Calculations on KN3 (R-3m) with SCAN0 yield a V/N of 19.9 A^3/atom. In the lab, KN3 (I4/mcm) shows a volume of 16.62 Å³/atom (diffraction).
With SevenNet-l3i5 (machine-learned potential), we obtain for cubic Rb2MgCdF6 (Fm-3m) (+0.75% biaxial strain in the (001) plane) a V/N of 16.1 A^3/atom.
Calculations on orthorhombic ZrCoZn (Cmcm) (-0.8% uniaxial strain along [001]) with PBEsol yield a V/N of 14.8 A^3/atom.
Calculations on RbYSeTe (R3m) with rev-vdW-DF2 yield a lowest q = 0 optical phonon frequency ν_opt (minus sign if imaginary) of 71.12 cm^-1.
Calculations on orthorhombic Ge7Si3 (Imm2) with PET-MAD-S 1.6 (machine-learned potential) yield a V/N of 22.0 A^3/atom.
With M08-HX, we obtain for rhombohedral BiGaSb2S6 (R3m) (on the lattice of BiInSb2S6) a calculated smallest direct gap of 3.161 eV.
With r²SCAN+SOC, we obtain for orthorhombic HfRh (Pmma) a N(E) within ~0.2 eV of EF of 0.726 states/eV per atom and an average band velocity magnitude at EF of 4.870 10⁵ m/s.
Calculations on orthorhombic K2NaLiSSe (Pmm2) (+0.5% biaxial strain in the (100) plane) with PBEsol yield a calculated VBM–CBM gap of 2.46 eV.
With HSE06, we obtain for tetragonal AlPSe4 (I-4) a calculated VBM–CBM gap of 2.33 eV.
With HSE06, we obtain for KRbLaYTeS3 (Pm) (remark: doubtful) an electron effective mass m* of 0.67 m_0.
With PBEsol+DMFT, we obtain for CoPd2In2 (P3m1) a largest local d moment surviving at long times in the paramagnet of 0.996 Bohr magnetons, a highest instantaneous on-site magnetic moment of the d electrons of 1.622 Bohr magnetons and a quasiparticle mass renormalization of 2.394.
Calculations on rhombohedral RbNaPtH2 (R3m) with LDA yield a C33 of 11.94 GPa, a C44 of 3.88 GPa, a Poisson's ratio (Hill) of 0.363, a polycrystalline longitudinal sound velocity of 2.076 km s⁻¹, a S-wave velocity of the polycrystalline material of 0.961 km s⁻¹ and a Debye temperature (elastic) of 114.3 K.
Calculations on monoclinic Cu3AgIn (Cm) (at 20 GPa) with r2SCAN yield a lowest q = 0 optical phonon frequency ν_opt (minus sign if imaginary) of 128.7 cm^-1.
Calculations on trigonal SrInSnH (P3m1) with HSE06 yield a ΔHf of -0.43 eV per atom.
Calculations on tetragonal Ti2Ge (I4/mcm) with PBEsol yield a N(E) within ~0.2 eV of EF of 0.527 states/eV per atom, an orientationally averaged unscreened plasma frequency of 3.361 eV, an ωp (basal plane) of 2.731 eV, a Drude plasma energy ħω_p along the c axis of 4.356 eV, an orientationally averaged ρλ figure of merit of 16.84 10⁻¹⁶ Ω m² and a basal-plane ρλ of 23.32 10⁻¹⁶ Ω m².
Calculations on monoclinic BeCd4Se2Te3 (Cm) with vdW-DF3-opt1 yield a ΔHf of -0.43 eV per atom.
With SCAN, we obtain for CsCl-type LaCd a calculated VBM–CBM gap of 0.00 eV.
With r²SCAN+D3(BJ), we obtain for ZrTiS4Br4 (C2) a V/N of 25.3 A^3/atom.
Calculations on monoclinic Ge2STe3 (Cm) (on the lattice of Si2STe3) with r²SCAN+D3(BJ) yield a calculated smallest direct gap of 0.261 eV.
With r²SCAN+D3(BJ), we obtain for monoclinic YScNb2O8 (P2) a ΔHf of -3.41 eV per atom.
Calculations on Mg2TiO4 (P-3m1) with PBEsol yield a low-frequency dielectric constant of 9.8. In the lab, Mg2TiO4 (Fd-3m) shows a static permittivity of 14.4 (ceramic, microwave frequency).
Calculations on rhombohedral TeO3 (R-3c) (at 4 GPa) with PET-OMat-S+D3(BJ) (machine-learned potential) yield a V/N of 11.3 A^3/atom. As measured, TeO3 (R-3c) at ambient pressure has a volume of 11.27 Å³/atom (diffraction).
Calculations on triclinic GaPOSeS2 (P1) with MACE-MPA-0 (machine-learned potential) yield a Voigt–Reuss–Hill shear modulus of 14.22 GPa, a Young's modulus E in the Hill approximation of 34.97 GPa, a highest Γ-point phonon frequency of the simulation cell of 910.4 cm^-1, an energy of mixing ΔE_mix (reference states: GaPOS3 and GaPOSe3, both in space group P1) of 0.592 meV atom⁻¹, a Poisson's ratio (Hill) of 0.229 and a polycrystalline longitudinal sound velocity of 3.615 km s⁻¹.
Calculations on rhombohedral KRhF6 (R-3) (at 10 GPa) with WC yield a N(E) within ~0.2 eV of EF of 0.680 states/eV per atom, a spin polarisation in the vicinity of the Fermi level of -99.72 % and a largest on-site spin moment of 1.159 Bohr magnetons.